Calculated properties

ZnWO4 [F-43m]; BLYP; computed band gap 5.09 eV
alpha-TiNBr, biaxially strained by +1.5% in the (001) plane; r2SCAN+rVV10; volume 18.6 Å³ per atom [expt.: unstrained TiNBr (Pmmn): volume 18.26 Å³/atom (diffraction)]
tetragonal ZrSi3O8 [P-4m2, No. 115], +3% equibiaxial strain in (001), other strain components zero; DFT-PBEsol (remark: doubtful); hole mass (harmonic mean over directions) 1.890 m_e
AlBAs2 [R3m]; DFT (LDA); volume 17.8 Å³ per atom
Al2O3 [Pna21], +2.4% biaxial strain in the (010) plane; DFT-r2SCAN (remark: doubtful); hole mass (harmonic mean over directions) 2.391 m_e; energy relative to the unstrained cell 12.37 meV/atom
orthorhombic K2Se3 [Cmc2_1, No. 36], biaxially strained by -2% in the (010) plane; DFT (LDA); energy relative to the unstrained cell 3.790 meV/atom; mean in-plane stress, positive in tension -1.124 GPa
RbLaMoO5 [P4/nmm], at 3 GPa; vdW-DF-C09; volume 15.9 Å³ per atom
YSc5In2N8 [R3m], +1.5% uniaxial strain along [11-20]; DFT-PBE; volume 12.4 Å³ per atom
orthorhombic Pb4SSe2Te [Pmm2, No. 25], biaxially strained by -1.5% in the (001) plane; HSEsol; computed smallest direct gap 0.569 eV
orthorhombic InS [Pnnm, No. 58]; HSE06@PBE; computed smallest direct gap 2.372 eV [expt.: smallest direct gap 2.58 eV (orthorhombic, single crystal, 10 K, optical absorption)]
Ga3PAs2 [Imm2], on the lattice of In3PAs2; GFN1-xTB (tight binding) (remark: without LO-TO splitting); top optical phonon 236 cm⁻¹
orthorhombic AuAgCd2Pb2 [F222, No. 22]; SevenNet-l3i5 (machine-learned potential) (remark: doubtful: it relaxed to a cell whose proportions differ from the given one's by over 8%); bulk modulus 47 GPa
cubic LiCaSnNbO6 [F-43m, No. 216]; MACE-MPA-0 (machine-learned potential); lowest optical phonon at the zone centre (negative if imaginary) -249.5 cm⁻¹
orthorhombic ZrRuCo5Ge6 [Cmm2, No. 35]; MACE-MPA-0 (machine-learned potential); volume 13.7 Å³ per atom
otavite (CdCO3); RPBE; volume 12.4 Å³ per atom [expt.: volume 11.39 Å³/atom (diffraction)]
L12 Fe3Ge; WC; density of states within about 0.2 eV of the Fermi level 0.747 states/eV per atom; mean Fermi velocity 2.402 10⁵ m/s; spin polarisation near the Fermi level -60.89 %; largest spin moment on one atom 2.094 μB [expt.: ordered moment 2.2 μB (for Fe, by magnetisation measurements)]
hexagonal BaC2 [P6/mmm, No. 191]; DFT-r2SCAN (remark: doubtful); volume 12.4 Å³ per atom
trigonal Al2PAs [P3m1, No. 156]; DFT-r2SCAN; computed band gap 1.96 eV
Bi2S3, ultrathin sheet, isotropic in-plane strain of +2%; PBE0@PBE; computed band gap 2.14 eV
trigonal Ga2AlSbAs2 [P3m1, No. 156], uniaxial ε_[11-20] = -3%, ε_⊥ = 0; PET-OMat-S+D3(BJ) (machine-learned potential) (remark: without LO-TO splitting); top optical phonon 373 cm⁻¹
trigonal Mg2ZnO3 [P-3m1, No. 164], biaxially strained by +1% in the (0001) plane; BLYP; volume 12.1 Å³ per atom
tetragonal LaCuOS [P4/nmm, No. 129]; PW91; hole mass (harmonic mean over directions) 0.805 m_e
rock-salt CdTe [Fm-3m]; DFT (LDA); bulk modulus 66 GPa [expt.: bulk modulus 68.7 GPa (6-coordinate, high-pressure phase)]
hexagonal BaCu [P6_3/mmc, No. 194], biaxially strained by +1.2% in the (11-20) plane; PET-MAD-S 1.6 (machine-learned potential); volume 35.4 Å³ per atom